First-principles data

crystal & symmetry & method & remark & empirical Vickers hardness estimate [GPa] & longitudinal wave speed cL in a polycrystal [km/s] & transverse elastic wave velocity in the polycrystal [km/s] & θD from the mean sound velocity [K] & experiment \\
\hline
GaAl3N4 & P-43m & PET-OMat-S (machine-learned potential) & - & 18.04 & 9.376 & 5.516 & 820.2 & - \\
diamond cubic Si & - & PET-OMAD-S (machine-learned potential) & - & 7.661 & 8.177 & 4.671 & 568.8 & Knoop hardness = 1150 kgf/mm² (cubic, 298 K), longitudinal speed of sound = 9 km/s (293 K), transverse speed of sound = 5.33 km/s, Debye temperature = 640 K \\
3C-CSi & - & PET-MAD-S 1.6+D3(BJ) (machine-learned potential) & - & 26.30 & 11.63 & 7.318 & 1105 & Vickers hardness = 2500 kgf/mm² (β, pressureless-sintered dense commercial ceramic), longitudinal speed of sound = 11.2 km/s (cubic), Debye temperature = 1200 K (3C, 300 K); CSi (phase not stated): transverse speed of sound = 7750 m/s (ceramic, ultrasonic pulse-echo) \\
zinc-blende InSb & F-43m & PBE & - & 2.998 & 3.430 & 1.913 & 191.7 & microindentation hardness = 220 kgf/mm², longitudinal speed of sound = 3.66 km/s (298 K), transverse speed of sound = 1.91 km/s (293 K), Debye temperature = 200 K (zincblende, 0 K) \\
In3BP4 & P-43m & GFN1-xTB (tight binding) & - & 3.924 & 5.061 & 2.418 & 287.3 & - \\
zinc-blende GaP & F-43m & GFN1-xTB (tight binding) & - & 5.982 & 5.722 & 3.267 & 382.7 & Knoop hardness = 9.45 GPa (25 g load, varies by ±1550 MPa with indenter orientation), longitudinal speed of sound = 6.32 km/s (298 K), transverse speed of sound = 3.75 km/s, Debye temperature = 456 K (zincblende) \\
Al4SbAs3 & P-43m & PET-MAD-S 1.6 (machine-learned potential) & - & 5.545 & 5.359 & 3.089 & 351.5 & - \\
zinc-blende InP & F-43m & Vashishta (force field) & - & 4.575 & 4.850 & 2.515 & 285.6 & microindentation hardness = 4.3 GPa (300 K), longitudinal speed of sound = 5.16 km/s, transverse speed of sound = 3.08 km/s, Debye temperature = 321 K (zincblende, 300 K) \\
α-Ge & - & PBE & - & 6.599 & 4.816 & 2.940 & 335.8 & microindentation hardness = 7.644 GPa, longitudinal speed of sound = 5400 m/s, or 5.4 km/s (low frequency), transverse speed of sound = 3.18 km/s (298 K, quasi-isotropic), Debye temperature = 370 K (diamond, 0 K) \\
GaB3P4 & P-43m & GFN1-xTB (tight binding) & - & 11.88 & 8.443 & 4.952 & 668.4 & - \\
GaIn3P4 & P-43m & PET-OMat-S (machine-learned potential) & - & 5.081 & 4.898 & 2.743 & 311.0 & - \\
Al3GaP4 & P-43m & GFN1-xTB (tight binding) & - & 5.165 & 6.278 & 3.607 & 427.8 & - \\
As4GaIn3 & P-43m & PBE & doubtful & 3.149 & 3.869 & 1.989 & 218.1 & - \\
zinc-blende GaSb & - & PBEsol & - & 4.564 & 4.066 & 2.366 & 253.1 & Knoop hardness = 448 kgf/mm² (single crystal), longitudinal speed of sound = 4.3 km/s, transverse speed of sound = 2.52 km/s, Debye temperature = 269 K (from the low-temperature elastic constants, on a single crystal) \\
zinc-blende GaN & F-43m & GFN1-xTB (tight binding) & - & 8.219 & 5.616 & 3.179 & 448.7 & Knoop hardness = 17.95 GPa (zincblende); GaN (P63mc): transverse speed of sound = 4.44 km/s (from the single-crystal elastic constants); GaN (wurtzite, P63mc): longitudinal speed of sound = 8 km/s, Debye temperature = 600 K \\
GaInSb2 & P3m1 & PBEsol & doubtful: the k-mesh, or the interpolation on it, may be too coarse & 3.621 & 3.720 & 2.064 & 216.6 & - \\